Simulation summary

Q: What does PET-MAD-S 1.6 (machine-learned potential) give for the tin germanide SnGe5 (Imm2, no. 44) ((010) biaxial strain, ε∥ = +4.5%, ε⊥ = 0) (remark: without LO-TO splitting)?
A: The maximum zone-center phonon frequency (no LO-TO splitting) is 255 cm^-1.

Task: estimate the r2SCAN result for Hf3Zn2In (P4/mmm).
Answer: ρλ product along [001] 21.88 10⁻¹⁶ Ω m²

Task: estimate the LDA result for intermetallic Sc2ZnAl3 (R-3m, no. 166) ((0001) biaxial strain, ε = +1.5%).
Answer: frequency of the lowest Γ-point optical mode (negative values denote imaginary frequencies) 112.2 cm^-1

Task: estimate the PBEsol result for intermetallic Mn5Pb (Cmmm, no. 65).
Answer: formation enthalpy 0.27 eV/atom

In the lab, Si2N2O (Cmc21) shows a = 8.843, b = 5.473, c = 4.835 Å (on the paper's own axes). In the lab, unstrained Si2N2O (sinoite, Cmc21) shows a density of 2.84 g/cm³ (calculated density).
Task: estimate the r2SCAN result for Si2N2O (Cmc21) (+1.6% biaxial strain in the (100) plane).
Answer: cell length a 8.822 angstrom, b lattice parameter 5.590 angstrom, lattice parameter c 4.934 angstrom, ρ 2.735 g/cm3, ⟨dNN⟩ 1.667 angstrom and shortest Si–X distance (X in the first shell) 1.623 angstrom

Task: estimate the LC-ωPBE result for BaMg2As2 (Fddd) (on the lattice of BaMg2P2).
Answer: calculated band gap 5.47 eV

Task: estimate the BEEF-vdW result for intermetallic RuPt3 (Pm-3m, no. 221).
Answer: frequency of the lowest Γ-point optical mode (negative values denote imaginary frequencies) 119.9 cm^-1

Q: What does LDA give for Hf5TiS6 (P-62m) (-1% biaxial strain in the (0001) plane)?
A: The D(E) averaged from about 0.4 eV below to about 0.4 eV above EF is 0.155 states/eV per atom, the strain energy per atom is 2.753 meV atom⁻¹ and the mean in-plane stress σ∥ (positive = tensile) is -2.631 GPa.

Task: estimate the r2SCAN result for Zr2CoNi (P21/m) (at 8 GPa).
Answer: frequency of the lowest Γ-point optical mode (negative values denote imaginary frequencies) 98.33 cm^-1

Q: What does r2SCAN give for the barium scandium selenide BaScSe2 (R-3m, no. 166)?
A: The room-temperature resistivity is 27.1 μΩ·cm.

Q: What does rVV10 give for As2SSe2 (R-3m, no. 166) ((0001) biaxial strain, ε = -1.5%)?
A: The strain energy per atom is 3.974 meV atom⁻¹ and the mean in-plane stress σ∥ (positive = tensile) is -1.854 GPa.

Task: estimate the HSE06 result for intermetallic Li2In (I4/mmm, no. 139).
Answer: calculated band gap 0.00 eV

Q: What does HSE06 give for the hafnium tin oxide HfSnO4 (I-4m2, no. 119) ((110) biaxial strain, ε = +1.6%)?
A: The calculated band gap is 4.78 eV.

Q: What does HSE06 give for the barium strontium indium oxide BaSrIn2O6 (Fm-3m, no. 225)?
A: The calculated band gap is 0.00 eV.

Task: estimate the optB88-vdW result for Ba2LaRuO6 (R-3) (-1% uniaxial strain along [11-20]) (remark: not the ground state).
Answer: magnetic moment 0.30 μB per atom

Experiment gives LiCoO2 (R-3m) a formation enthalpy of -679.6 kJ/mol (powder, 300 K).
Task: estimate the RPA@r2SCAN result for layered LiCoO2.
Answer: formation enthalpy -1.68 eV/atom

Q: What does r2SCAN give for GeSi3 (R-3, no. 148)?
A: The cell volume per atom is 18.9 Å^3/atom.

Q: What does HISS+SOC give for the iridium boride IrB4 (R-3m, no. 166)?
A: The cell volume per atom is 8.2 Å^3/atom.

Q: What does LDA give for In3Ga3P4As2 (P3m1) (remark: doubtful: it includes the strain energy of another functional's geometry)?
A: The formation enthalpy is -0.25 eV/atom.

Experiment gives unstrained ZrSiO4 (body-centred tetragonal, I41/amd) a band gap of 6.5 eV (approximate experimental value).
Q: What does HSE06 give for zircon-type ZrSiO4 ((110) biaxial strain, ε = +1.5%)?
A: The calculated band gap is 6.35 eV.

Q: What does SCAN give for intermetallic TaRu4Al3 (Pmmm, no. 47)?
A: The calculated band gap is 0.00 eV.

Task: estimate the optB88-vdW result for La2Y2PSbBi2 (P2/m, no. 10) (remark: doubtful: it includes the strain energy of another functional's geometry).
Answer: energy relative to the composition-weighted average of La4PSbBi2 and Y4PSbBi2 in their P2/m forms 21.27 meV atom⁻¹

Task: estimate the PBEsol result for ZnHg3Se4 (R3m).
Answer: cell volume per atom 27.2 Å^3/atom

Task: estimate the PBEsol result for the lanthanum lutetium vanadium oxide LaLuV2O8 (I-4m2, no. 119) ((001) biaxial strain, ε∥ = +1%, ε⊥ = 0).
Answer: calculated band gap 2.98 eV

Q: What does HSE06 give for Zn2SSe (Pmn21, no. 31)?
A: The calculated band gap is 2.76 eV.

Q: What does PET-MAD-S 1.6 (machine-learned potential) give for the potassium silver fluoride K2AgF3 (Immm, no. 71)?
A: The cell volume per atom is 17.4 Å^3/atom.

Q: What does PET-OMAD-S+D3(BJ) (machine-learned potential) give for the gold zirconium sulfide Au4ZrS4 (I-42m, no. 121)?
A: The cell volume per atom is 20.8 Å^3/atom.

Task: estimate the GW (G0W0@r2SCAN) result for MgZrN2 (R-3m) (+2% biaxial strain in the (0001) plane, other dimensions held).
Answer: calculated band gap 1.93 eV

Q: What does PBEsol give for the tin oxide Sn6O (P-31m, no. 162)?
A: The formation enthalpy is -0.17 eV/atom.

Task: estimate the MACE-MPA-0 (machine-learned potential) result for AlB3As4 (R3m, no. 160).
Answer: frequency of the lowest Γ-point optical mode (negative values denote imaginary frequencies) 63.95 cm^-1

Task: estimate the PBEsol result for the strontium aluminum sulfide SrAl4S7 (C2/c, no. 15) (-2% [010] uniaxial strain).
Answer: calculated band gap 2.70 eV

Task: estimate the HSE06 result for NaClF6 (R-3).
Answer: calculated minimum vertical band gap 4.226 eV and hole effective mass (harmonic mean over directions) 1.550 m_e